DFT results

Mn3Pt7 (C2/m, No. 12) by r2SCAN → DOS(EF) (with SOC) 0.68 per eV per atom, spin-orbit-corrected cohesive energy E_coh 5.09 eV atom⁻¹
Ir3Ge2 (Cmcm, No. 63) by r2SCAN → Ir 5d PDOS per atom integrated over occupied states 8.0, centre of gravity of the occupied Ir 5d states with respect to the Fermi energy -3.40 eV, Ge 4s PDOS per atom integrated over occupied states 1.4, centre of gravity of the occupied Ge 4s states with respect to the Fermi energy -10.31 eV, Ge 4p PDOS per atom integrated over occupied states 2.8, centre of gravity of the occupied Ge 4p states with respect to the Fermi energy -5.13 eV
Sr2NiGe3 (Pmm2) by r2SCAN → unscreened plasma energy of the conduction electrons 3.37 eV, lowest bare plasma energy over all polarisations 2.39 eV, lowest bulk plasmon energy 13.06 eV, solar absorptance at zero transmittance 55 %, VLT (10 nm film) 36 %, hyperbolic bandwidth 0.00 eV
Ca3SiO5 (Cm, No. 8) by r2SCAN → volume per atom 13 Å^3/atom; vs expt.: volume = 13.36 Å³/atom (diffraction)
Mg16PtAl12 (Cm, No. 8) by r2SCAN → elastic constant C11 102 GPa, elastic constant C12 31.5 GPa, elastic constant C13 36.3 GPa, elastic constant C22 90.1 GPa, elastic constant C23 45.2 GPa, elastic constant C33 94.3 GPa
MnFeGe (P-3m1) by r2SCAN → elastic constant C11 227 GPa, elastic constant C12 105 GPa, elastic constant C13 42.9 GPa, elastic constant C33 110 GPa, elastic constant C44 54.1 GPa, elastic constant C14 -14.1 GPa
V5Ru6Rh (Immm) by r2SCAN → reflectance at 450 nm 68 %, reflectance at 550 nm 66 %, reflectance at 633 nm 65 %, reflectance at 650 nm 65 %
MgMn2(BO3)2 (R-3) by r2SCAN+U → pressure derivative of the band gap 25.2 meV/GPa, calculated ∂Eg/∂(ln V) -3.31 eV, calculated slope of the minimum direct gap vs. ln(V/V0) -2.73 eV, d(log moment)/d(log volume) 0.10, bulk modulus (K) 131 GPa
Ti3NbSn2 (Cmmm, No. 65) by r2SCAN → average QTAIM charge of Ti 0.93 e, average QTAIM charge of Nb -0.23 e, average QTAIM charge of Sn -1.28 e
Li5Hg4Pb (P4/mmm, No. 123) by r2SCAN → CIE 1976 lightness 91, CIELAB a* 2, CIELAB yellow-blue coordinate b* -2, C*ab 3
Ba12In3O4 (Im-3, No. 204) by r2SCAN+rVV10 → calculated electronic band gap 0.0 eV
NbV3C2As2 (P3m1) by r2SCAN → imaginary part of the dielectric constant due to interband transitions at 3 eV 11, imaginary part of the dielectric constant due to interband transitions at 5 eV 13
Gd3UO4Br4 (Amm2, No. 38) by r2SCAN+rVV10 → average QTAIM charge of Gd 2.10 e, average QTAIM charge of U 2.12 e, average QTAIM charge of O -1.35 e, average QTAIM charge of Br -0.75 e
BaYS2F (P4/mmm, No. 123) by r2SCAN+rVV10 → elastic constant C11 148 GPa, elastic constant C12 33.4 GPa, elastic constant C13 21.1 GPa, elastic constant C33 176 GPa, elastic constant C44 24.2 GPa, elastic constant C66 35.7 GPa
Mg2Pd9Bi (P4/mmm, No. 123) by r2SCAN → DOS(EF) (with SOC) 0.81 per eV per atom
La8SiAs5 (I-4, No. 82) by r2SCAN+rVV10 → plasma energy 2.16 eV, root-mean-square Fermi velocity 2.26 ×10⁵ m/s, ρ·λ 25.0 ×10⁻¹⁶ Ω m²